Computed values

When LaLuCd2 (Fm-3m) is calculated with DFT-r2SCAN, the calculated VBM–CBM gap is 0.00 eV. When Ba(ClO2)2 (C2/m) is calculated with HSE06, on the structure from r²SCAN, of the electrons alone, at long wavelengths, the birefringence Δn calculated with HSE06 is 0.270 and the refractive index from the HSE06 hybrid functional is 1.675. When LaPd₅ (P6/mmm) is calculated with DFT-PBEsol, the mean atomic volume is 17.9 Å^3/atom. Experimentally, it has a volume of 17.97 Å³/atom (diffraction). When Li₁₉Cu₆Cl₁₇ (Cmmm) is calculated with r²SCAN, for the best-conducting or the mean polarisation (remark: above a zero of ε1 at 1.50 eV that is too damped to count), the first plasmon energy Ep (best-conducting or mean polarisation) is 17.35 eV. We ran DFT-HSE06 on GaGeSiP (R3m) and found that its ε(0) is 11.9. We ran a learned potential, harmonic, on a structure that the potential relaxed and DFT didn't on MgIrGe (Pnma) (element: Ge) and found that its frequency of the softest zone-centre optic mode with a machine-learning interatomic potential (negative when imaginary) is 70 cm-1, its highest Γ-point phonon frequency without LO-TO splitting (machine-learning potential) is 296 cm-1, its lowest phonon frequency at cell-doubling wavevectors from a machine-learning potential (negative if imaginary) is 38 cm-1, its imaginary soft-mode frequency from an ML potential (most negative value, 0 if none) is 0 cm-1, its maximum phonon frequency (machine-learning potential) is 314 cm-1 and its first moment of the normalised phonon DOS from a machine-learned potential is 180 cm-1. We ran r²SCAN+rVV10 on Na₃AuTe₂ (Ibam) and found that its formation enthalpy is -0.82 eV atom⁻¹. When yttrium monoiodide (R3̄m) is calculated with r²SCAN+rVV10, the mean atomic volume is 35.4 Å^3/atom.